rev-vdW-DF2 run on GeS₂Se₂Sn (Pm, monoclinic) finished: heat of formation = -0.29 eV per atom
PBE+D3 run on AgCu2AuSn2 (I4mm), (100) surface, 4.2 Å film finished: work function = 4.25 eV
DFT (PBEsol) run on cubic Na3SbSe4 (I-43m) finished: lattice parameter along the a axis = 7.407 Å; vs expt.: a = 7.501 Å (cubic, synchrotron powder XRD)
DFT (PBE) run on ZrTi2N3 (P-3m1), neutral Ti-on-Zr antisite, 24-atom cell finished: mean radial displacement of the defect's first coordination shell (positive outward) = -0.058 Å, largest host-atom relaxation distance = 0.058 Å